{"compound": "VW2MoSi8", "space_group": "P4/mmm", "method": "LDA", "E_form [eV atom⁻¹]": -0.49}
{"compound": "NiZn2Al6", "space_group": "P-62m", "method": "PBEsol+DMFT", "largest screened d-shell local moment in the paramagnetic phase [μ_B]": 0.018, "largest unscreened (instantaneous) d-shell local moment [μ_B]": 0.942, "m*/m_band": 1.019}
{"compound": "LaPdZn2", "space_group": "R3m", "method": "r2SCAN", "wavenumber of the lowest-lying optical phonon at the Brillouin zone centre (negative if imaginary) [1/cm]": 64.51}
{"compound": "InGa3PSb3", "space_group": "P3m1", "system": "ε_[0001] = -1%, uniaxial", "method": "GAM", "remark": "without LO-TO splitting", "highest Γ-point phonon frequency [1/cm]": 322}
{"compound": "Au2ZnSiS4", "space_group": "I-4", "method": "HSE06", "remark": "without LO-TO splitting", "highest Γ-point phonon frequency [1/cm]": 489}
{"compound": "NaIr2", "space_group": "Fd-3m", "system": "using the NaPt2 cell parameters", "method": "WC", "theoretical band gap [eV]": 0.00}
{"compound": "zincblende MgS", "measured": "MgS (Fm-3m): volume 17.61 Å³/atom (diffraction)", "method": "PET-MAD-S 1.6 (machine-learned potential)", "average volume per atom [Å³ per atom]": 22.7}
{"compound": "TiTa2Pt", "space_group": "Ama2", "method": "r²SCAN+SOC", "E_form [eV atom⁻¹]": -0.60}
{"compound": "moganite (SiO2)", "space_group": "C2/c", "measured": "SiO2 (hexagonal): density 2650 kg/m³ (298 K)", "method": "r2SCAN", "lattice parameter along the a axis [Å]": 13.79, "length of lattice vector b [Å]": 4.867, "lattice constant c [Å]": 8.713, "theoretical density [g/cm3]": 2.629, "mean distance to the closest neighbouring atom [Å]": 1.612, "β (conventional cell) [degrees]": 128.9}
{"compound": "AlNb4", "space_group": "I4/m", "system": "using the AlW4 cell parameters", "method": "PBEsol", "theoretical band gap [eV]": 0.00}
{"compound": "Zn2CdHgS3Se", "space_group": "Amm2", "system": "(100) plane strained biaxially by +2.25%", "method": "HSE06", "longest Hg bond length in the first coordination shell [Å]": 2.595, "out-of-plane strain ε⊥ for the (100) orientation [%]": -1.799}
{"compound": "SrLiBi", "space_group": "I41md", "method": "HSE06", "average electron effective mass [m₀]": 0.09}
{"compound": "LiYSe2", "space_group": "I41/amd", "system": "using the LiYS2 cell parameters", "method": "HSE06", "theoretical band gap [eV]": 2.04}
{"compound": "NiCu3In2", "space_group": "P-3m1", "system": "-1.2% biaxial strain in the (10-10) plane", "method": "PBEsol+DMFT", "theoretical band gap [eV]": 0.00}
{"compound": "Ba2TiFeO6", "space_group": "Fm-3m", "method": "PBEsol", "theoretical band gap [eV]": 0.00}
{"compound": "YZrB4", "space_group": "P6/mmm", "system": "m/n superlattice, m = 1, n = 1", "method": "r2SCAN", "resistivity ρ at 300 K [micro-ohm cm]": 9.2}